At the PBE level, Te_As in trigonal Al2PAs [P3m1, no. 156] (1-in-9 replacement) shows a theoretical maximum gap around the Fermi energy of 1.702 eV and a theoretical HOMO-LUMO gap of 0.000 eV.

According to r²SCAN+D3(BJ), neutral V_S (site 1 of 3) in monoclinic Mo2S3Se [Pm, no. 6] (36-atom supercell) has a theoretical maximum gap around the Fermi energy of 0.557 eV and a theoretical HOMO-LUMO gap of 0.557 eV. In the lab, Mo2S3Se (alloy, P63/mmc) shows an optical gap of 1.79 eV (1 layer, photoluminescence).

At the HSE06 level, α-KHF2 [I4/mcm, no. 140] shows a theoretical maximum gap around the Fermi energy of 9.393 eV and a theoretical HOMO-LUMO gap of 9.393 eV.

According to RPBE, neutral V_Rh in cubic ZnRh2O4 [Fd-3m, no. 227] (56-atom supercell) has a theoretical maximum gap around the Fermi energy of 0.452 eV and a theoretical HOMO-LUMO gap of 0.017 eV. Experiment gives undoped ZnRh2O4 (spinel, Fd-3m) a band gap of 2.2 eV (approximate value).